DFT results

Cu2FCl in P4/mmm / GGA-PBEsol (remark: without LO-TO splitting) / highest zone-center phonon frequency: 328 cm⁻¹
Mg2SnGeO6 in R3 / GGA-PBEsol / elastic constant C33: 298.0 GPa / elastic constant C44: 100.3 GPa / hole mass (harmonic mean over directions): 2.056 m_e
tetragonal hafnium zirconate in No. 88, uniaxial strain ∥ [001]: +0.5% / GGA-PBE / volume: 11.5 Å³ per atom
wurtzite zinc monoxide, biaxial ε∥ = -0.75%, (0001) plane / PBE+D3(BJ) / volume: 12.0 Å³ per atom [expt.: unstrained ZnO (P63mc): volume 11.90 Å³/atom (293 K, diffraction)]